First-principles data

## orthorhombic Sr2PdO3 in Immm
DFT (PBE) results
density: 5.90 g/cc
E_hull (compound itself excluded from the hull): -28 meV atom⁻¹
atomisation energy per atom: 4.76 eV per atom
experiment: density = 6.06 g/cm³ (X-ray density, X-ray powder diffraction)

## KMo2AsTe in P-6m2
r2SCAN+rVV10 results
density: 4.97 g/cc
E_hull (compound itself excluded from the hull): 175 meV atom⁻¹
atomisation energy per atom: 4.12 eV per atom
total DOS at the Fermi energy: 0.63 per eV per atom

## monoclinic Na2Nb4O11 in C2/m
a learned potential, on a structure that the potential relaxed and DFT didn't results
MLIP-relaxed volume (no DFT relaxation): 11.63 Å³/atom
MLIP formation energy (MLIP-relaxed structure, no DFT relaxation): -2.730 eV per atom
ΔE_MLIP vs. competing phases (MLIP-relaxed, not DFT-relaxed): 61 meV atom⁻¹
experiment: Na2Nb4O11 (C2/c): volume = 12.01 Å³/atom (diffraction)

## monoclinic Tl3SbTeSe2 in Cm
r2SCAN+rVV10 results
magnetic moment per atom: 0.00 μB/atom

## tetragonal MnFe4Al8 in I4/mmm
r2SCAN meta-GGA results
volume per atom: 12.5 Å³/atom

## orthorhombic LaZn4 in Cmcm
DFT (PBE) results
magnetic moment per atom: 0.00 μB/atom

## trigonal Ag2BaS2 in P-3m1
DFT (PBE) results
calculated electronic band gap: 0.92 eV

## RuNb3S6 in P6322
DFT-LDA results
volume per atom: 16.3 Å³/atom

## LiAlO2 in Cmc21, no spin
r2SCAN+U results
enthalpy of formation: -3.00 eV per atom
experiment: LiAlO2 (phase not stated): formation enthalpy = -1190 kJ/mol (298 K)

## tetragonal Na7O2Cl3 in I4/mmm
r2SCAN meta-GGA results
volume per atom: 18.8 Å³/atom

## orthorhombic CsYCdSe3 in Cmcm
HSE06 hybrid DFT results
calculated electronic band gap: 3.11 eV
experiment: optical gap = 2.54 eV (for light along the 11.1 Å axis, at an unstated temperature, by optical absorption, on a single crystal)

## cubic K2TeO4 in Fd-3m
HSE06 hybrid DFT results
calculated electronic band gap: 4.56 eV

## tetragonal BaMgAsF in P4/nmm, start: HSE06
derived from G₀W₀@HSE06 results
Eg(G0W0) − Eg(HSE06): 0.82 eV

## tetragonal NaMn2As2 in I4/mmm
r2SCAN meta-GGA results
density: 4.72 g/cc
E_hull (compound itself excluded from the hull): 44 meV atom⁻¹
atomisation energy per atom: 3.20 eV per atom
total DOS at the Fermi energy: 0.18 per eV per atom

## rhombohedral Th2Ti2Fe15 in R-3m
r2SCAN meta-GGA results
maximum local magnetic moment: 2.82 μB
μ0M: 1.39 T
abs(P(EF)): 46 %

## rhombohedral NiMnF6 in R-3
r2SCAN+U results
density: 4.12 g/cc

## tetragonal TlCu2GaSe4 in I-42m
r2SCAN meta-GGA results
density: 6.29 g/cc
E_hull (compound itself excluded from the hull): 18 meV atom⁻¹
atomisation energy per atom: 3.29 eV per atom
total DOS at the Fermi energy: 0.06 per eV per atom

## orthorhombic K2CuF5 in Pnma
r2SCAN meta-GGA results
enthalpy of formation: -2.46 eV per atom

## orthorhombic NaMnO2, element: Na
r2SCAN meta-GGA results
calculated energy gap Eg of the framework with all Na atoms removed: 1.13 eV

## monoclinic Li3MnCrO5 in C2/m
r2SCAN+U results
density: 4.08 g/cc
E_hull (compound itself excluded from the hull): 14 meV atom⁻¹

## RbKTl4S3 in Cm
a learned potential, on a structure that the potential relaxed and DFT didn't results
MLIP-relaxed volume (no DFT relaxation): 30.52 Å³/atom
MLIP formation energy (MLIP-relaxed structure, no DFT relaxation): -0.630 eV per atom
ΔE_MLIP vs. competing phases (MLIP-relaxed, not DFT-relaxed): 21 meV atom⁻¹

## orthorhombic ScTcSi in Pnma
r2SCAN meta-GGA results
volume per atom: 16.0 Å³/atom

## Cu3Mn4IrO12 in R-3
r2SCAN meta-GGA results
volume per atom: 9.4 Å³/atom

## tetragonal CsMn2F6 in P41212
r2SCAN+rVV10 results
calculated electronic band gap: 0.00 eV

## Ba4CaS5 in R-3m
r2SCAN+rVV10 results
enthalpy of formation: -2.42 eV per atom

## hexagonal Ni6Ga2Si in P-62m
DFT (PBE) results
enthalpy of formation: -0.39 eV per atom

## LiOH in R3m
r2SCAN+rVV10 results
volume per atom: 7.5 Å³/atom
experiment: LiOH (P4/nmm): volume = 9.08 Å³/atom (diffraction)

## SmGaSb2 in C2221, compare: mixture
RPBE results
remark: 4f levels left out
volume calculated with the RPBE functional: 27.31 Å³/atom
energy of formation E_f at the RPBE level: -0.622 eV per atom
experiment: volume = 25.77 Å³/atom (295 K, diffraction)

## rhombohedral NiTeO3 in R-3
r2SCAN+rVV10 results
volume per atom: 14.2 Å³/atom

## tetragonal ordered Na0.5Li0.5AlTe2 in I-4
HSEsol results
calculated electronic band gap: 3.15 eV

## IrB in Cmcm, no spin
r2SCAN meta-GGA results
enthalpy of formation: -0.26 eV per atom

## rhombohedral ThI2F2 in R-3m
r2SCAN+rVV10 results
shear modulus: 15 GPa
Young modulus: 38 GPa